DFT results

## rocksalt lanthanum antimonide (Fm-3m), at 2 GPa
DFT (PBE) results
volume: 33.9 Å³/atom
measured: LaSb (Fm-3m) at ambient pressure: volume = 34.17 Å³/atom (diffraction)

## Mn3Cd3O8 (C2/m), -0.75% strain applied along the [010] axis
MACE-MPA-0 (machine-learned potential) results
volume: 12.8 Å³/atom

## indium(III) antimonide (InSb)
DFT (PBE) results
volume: 36.5 Å³/atom
measured: volume = 33.85 Å³/atom (diffraction)

## KCoSi3O8 (P-1)
PBE+U results
volume: 15.0 Å³/atom

## HfNbC2 (P4/mmm)
r2SCAN meta-GGA results
volume: 11.8 Å³/atom

## cubic perovskite strontium stannate
MACE-MPA-0 (machine-learned potential) results
volume: 13.9 Å³/atom
measured: SrSnO3 (Pnma): volume = 13.07 Å³/atom (diffraction)

## Ba5V2Cr3O14 (P3m1)
PBE+U results
volume: 14.9 Å³/atom

## delafossite PdCoO2
PET-OMat-S (machine-learned potential) results
volume: 10.5 Å³/atom

## beta-zinc metaphosphate, +1% strain applied along the [100] axis
CHGNet 0.3.0 (machine-learned potential) results
volume: 14.1 Å³/atom
measured: unstrained ZnP2O6 (Cc): volume = 13.17 Å³/atom (293 K, diffraction)

## Ti3InN (Pm-3m), +2.25% strain applied along the [110] axis
vdW-DF-cx results
volume: 14.6 Å³/atom

## SrCaZr2O6 (Imm2), at 5 GPa
SevenNet-0+D3(BJ) (machine-learned potential) results
volume: 13.3 Å³/atom

## TaNbMo2Al12 (Pmmm), biaxially strained by +3% in the (001) plane
PET-OMat-S (machine-learned potential) results
volume: 16.3 Å³/atom